Simulation summary

At the vdW-DF-C09 level, ordered Sc0.5Al0.5N (space group P4/mmm, #123) (sheared by +4.5% between the [100] and [001] axes) shows a computed band gap of 0.48 eV.
At the revPBE level, TaW2 (space group I4/mmm, #139) shows a computed band gap of 0.00 eV.
According to optB88-vdW, LiScN2I2 (space group P2_1/c, #14) has a computed band gap of 0.00 eV.
According to GGA-PBEsol, FePt2Ni9 (space group P4/mmm, #123) has a computed band gap of 0.00 eV.
At the PBE0@PBE level, wurtzite GaN (space group P63mc) (+2% biaxial strain in the (0001) plane) shows a computed band gap of 3.58 eV. When unstrained GaN (2H, P63mc) is measured, the band gap is 3.4 eV.
At the HSE06@PBE level, RbAlBr4 (space group P21/c) shows a computed band gap of 3.85 eV.
According to HSE06, argutite (GeO2) ((001) in-plane biaxial strain of +1%, no out-of-plane cell relaxation) has a computed band gap of 2.96 eV. In the lab, unstrained GeO2 (rutile, P42/mnm) shows a band gap of 4.68 eV (10 K, optical absorption).
According to LDA, Ru3Ag (space group Cmmm) has a computed band gap of 0.00 eV.
According to HSE06@PBE, a sheet of GaTe (+0.75% biaxial strain in its plane) has a computed band gap of 1.96 eV.
At the PBE0@PBE level, ordered Ba0.5Ca0.5ZrO3 (space group P4/mmm, #123) shows a computed band gap of 5.78 eV.
According to GGA-PBEsol, BeZnSe2 (space group P3m1, #156) (sheared by +3% between the [1-100] and [0001] axes) has a computed band gap of 2.17 eV.
At the PBE0@PBE level, zinc-blende GaAs (space group F-43m) (-1% biaxial strain in the (001) plane) shows a computed band gap of 1.49 eV. In experiments on unstrained GaAs (F-43m), the band gap is 1.43 eV (bulk).
At the HSE06 level, AlBN2 (space group R3m, #160) shows a computed band gap of 4.49 eV.
At the rVV10 level, BaSrHf2O6 (space group P4/mmm) (at 12 GPa) shows a computed band gap of 3.85 eV.
According to r²SCAN, K4ZnP2 (space group C2221) (+4.5% biaxial strain in the (001) plane, other dimensions held) has a computed band gap of 1.32 eV.
According to HSE06, Ca2Cr2O5 (space group Pbam) (-2% biaxial strain in the (001) plane) (remark: not the ground state) has a computed band gap of 1.76 eV.
At the LDA (VWN) level, Mn3CoNi2P3 (space group Amm2, #38) shows a computed band gap of 0.00 eV.
According to GGA-PBE, NbTa5IrPt (space group Pmm2, #25) has a computed band gap of 0.00 eV.
According to HSE06@PBE, Rb2Se3 (space group Cc) (on the lattice of K2Se3) has a computed band gap of 1.28 eV.
According to SCAN, Hf2N2O (space group P2_1/m, #11) has a computed band gap of 1.58 eV.
At the GLLB-SC level, ordered Hg0.5Zn0.5S (space group Cm, #8) ((010) biaxial strain, ε = +1.5%) shows a computed band gap of 1.19 eV.
According to TPSS, Al4NPAs2 (space group R3m, #160) has a computed band gap of 0.00 eV.
At the LDA level, Cs2TlBiBr6 (space group Fm-3m, #225) shows a computed band gap of 1.57 eV.
According to HSEsol, LiCrAsI (space group P3m1) has a computed band gap of 0.52 eV.
At the HSE06 level, ordered Cd0.5Zn0.5O (space group P3m1, #156) shows a computed band gap of 1.47 eV.
According to LDA, ordered Hf0.75Ti0.25O2 (space group Amm2, #38) has a computed band gap of 2.72 eV.
At the r²SCAN level, Mg2CaHgSe4 (space group R3m) shows a computed band gap of 1.00 eV.
According to HSEsol, YPb2BiO6 (space group Fm-3m, #225) has a computed band gap of 3.31 eV.
At the GGA-PBEsol level, KNbS3 (space group R3m, #160) shows a computed band gap of 0.25 eV.
According to WC, Mg2CdZn3Se6 (space group P3m1, #156) ((11-20) biaxial strain, ε = +0.5%) has a computed band gap of 1.11 eV.
At the r²SCAN level, MoPdGe (space group P4/nmm, #129) shows a computed band gap of 0.00 eV.
According to r²SCAN, Mg2PCl (space group P-6m2, #187) has a computed band gap of 1.68 eV.